{"formula": "RhCo4Ni", "sg": "No. 156", "xc": "MACE-MPA-0 (machine-learned potential)", "remark": "without LO-TO splitting", "highest optical phonon frequency at Γ [cm^-1]": 256}
{"formula": "TaCo4Al5", "sg": "No. 123", "xc": "HISS", "remark": "without LO-TO splitting", "highest optical phonon frequency at Γ [cm^-1]": 465}
{"formula": "Ag3PS4 (silver orthothiophosphate)", "sg": "No. 121", "xc": "PET-OMat-S (machine-learned potential)", "remark": "without LO-TO splitting", "highest optical phonon frequency at Γ [cm^-1]": 461}
{"formula": "Y2AlSi", "sg": "No. 38", "xc": "GGA-PBEsol", "remark": "without LO-TO splitting", "highest optical phonon frequency at Γ [cm^-1]": 358}
{"formula": "MAX-phase Hf2AlC", "xc": "optB88-vdW", "remark": "without LO-TO splitting", "highest optical phonon frequency at Γ [cm^-1]": 590}
{"formula": "urea phase IV (CH4N2O)", "case": "at 2 GPa", "xc": "PET-MAD-S 1.6+D3(BJ) (machine-learned potential)", "remark": "without LO-TO splitting", "highest optical phonon frequency at Γ [cm^-1]": 3602}
{"formula": "Mg4HgSe5", "sg": "No. 166", "xc": "PET-MAD-S 1.6 (machine-learned potential)", "remark": "without LO-TO splitting", "highest optical phonon frequency at Γ [cm^-1]": 329}
{"formula": "C5H8NO3PS", "sg": "No. 14", "case": "at 4.5 GPa", "xc": "r²SCAN+D3(BJ)", "remark": "without LO-TO splitting", "highest optical phonon frequency at Γ [cm^-1]": 3250}
{"formula": "Cs3MoO3Cl3", "sg": "No. 146", "xc": "PET-MAD-S 1.6+D3(BJ) (machine-learned potential)", "remark": "without LO-TO splitting", "highest optical phonon frequency at Γ [cm^-1]": 918}
{"formula": "Co3AgAl4", "sg": "No. 229", "xc": "MACE-MPA-0 (machine-learned potential)", "remark": "without LO-TO splitting", "highest optical phonon frequency at Γ [cm^-1]": 391}
{"formula": "LiCa2RuO6", "sg": "No. 87", "xc": "SevenNet-0 (machine-learned potential)", "remark": "without LO-TO splitting", "highest optical phonon frequency at Γ [cm^-1]": 716}
{"formula": "YRu2GeP", "sg": "I4mm", "xc": "HSE06", "remark": "without LO-TO splitting", "highest optical phonon frequency at Γ [cm^-1]": 389}
{"formula": "Sr3As2 (tristrontium diarsenide)", "sg": "No. 167", "xc": "r²SCAN", "remark": "without LO-TO splitting", "highest optical phonon frequency at Γ [cm^-1]": 163}
{"formula": "InAlSb2", "sg": "R3m", "xc": "r²SCAN", "remark": "without LO-TO splitting", "highest optical phonon frequency at Γ [cm^-1]": 311}
{"formula": "YCo2Mg3", "sg": "No. 191", "xc": "HSE06", "remark": "without LO-TO splitting", "highest optical phonon frequency at Γ [cm^-1]": 408}
{"formula": "Zr4AuIn3", "sg": "P4/mmm", "xc": "SevenNet-0 (machine-learned potential)", "remark": "without LO-TO splitting", "highest optical phonon frequency at Γ [cm^-1]": 154}
{"formula": "B2 MgY", "xc": "PET-OMat-S (machine-learned potential)", "remark": "without LO-TO splitting", "highest optical phonon frequency at Γ [cm^-1]": 220}
{"formula": "PbSi8C", "sg": "No. 160", "xc": "HSE06", "remark": "without LO-TO splitting", "highest optical phonon frequency at Γ [cm^-1]": 754}
{"formula": "Ba3Sr2ZnO6", "sg": "C2", "xc": "rigid-ion Morse (force field)", "remark": "without LO-TO splitting", "highest optical phonon frequency at Γ [cm^-1]": 480}
{"formula": "BaPt4O8", "sg": "R-3m", "xc": "SevenNet-l3i5 (machine-learned potential)", "remark": "without LO-TO splitting", "highest optical phonon frequency at Γ [cm^-1]": 539}
{"formula": "C6H17PN2O5", "sg": "No. 2", "xc": "rVV10", "remark": "doubtful: the cell isn't fully relaxed; without LO-TO splitting", "highest optical phonon frequency at Γ [cm^-1]": 3192}
{"formula": "PdAgCuS4", "sg": "No. 74", "xc": "MACE-MPA-0 (machine-learned potential)", "remark": "without LO-TO splitting", "highest optical phonon frequency at Γ [cm^-1]": 326}
{"formula": "LaPtSbO6", "sg": "No. 149", "xc": "SevenNet-l3i5 (machine-learned potential)", "remark": "without LO-TO splitting", "highest optical phonon frequency at Γ [cm^-1]": 642}
{"formula": "RbHfBr3", "sg": "No. 194", "xc": "LDA", "remark": "without LO-TO splitting", "highest optical phonon frequency at Γ [cm^-1]": 200}
{"formula": "Fe7AlN2", "sg": "No. 123", "xc": "PET-OMat-S (machine-learned potential)", "remark": "without LO-TO splitting", "highest optical phonon frequency at Γ [cm^-1]": 657}
{"formula": "HfSiO4 (hafnium(IV) silicate)", "sg": "No. 216", "case": "+1.2% uniaxial strain along [110]", "xc": "GGA-PBEsol", "remark": "without LO-TO splitting", "highest optical phonon frequency at Γ [cm^-1]": 1059, "lab value": "unstrained HfSiO4 (I41/amd): highest zone-centre phonon = 1018 cm⁻¹ (Raman spectroscopy)"}
{"formula": "Ra4SrTe5", "sg": "No. 166", "xc": "PET-MAD-S 1.6 (machine-learned potential)", "remark": "without LO-TO splitting", "highest optical phonon frequency at Γ [cm^-1]": 124}
{"formula": "InB3AsPSb2", "sg": "No. 24", "xc": "MACE-MPA-0 (machine-learned potential)", "remark": "without LO-TO splitting", "highest optical phonon frequency at Γ [cm^-1]": 485}
{"formula": "CdCuO2", "sg": "I-42d", "xc": "MACE-MPA-0 (machine-learned potential)", "remark": "without LO-TO splitting", "highest optical phonon frequency at Γ [cm^-1]": 429}
{"formula": "CdSr2PtO5", "sg": "No. 71", "xc": "SevenNet-0 (machine-learned potential)", "remark": "without LO-TO splitting", "highest optical phonon frequency at Γ [cm^-1]": 590}
{"formula": "InAlS2", "sg": "Cm", "xc": "GGA-PBEsol", "remark": "without LO-TO splitting", "highest optical phonon frequency at Γ [cm^-1]": 497}
{"formula": "CdTi2C", "sg": "No. 166", "xc": "PET-OMat-S (machine-learned potential)", "remark": "without LO-TO splitting", "highest optical phonon frequency at Γ [cm^-1]": 636}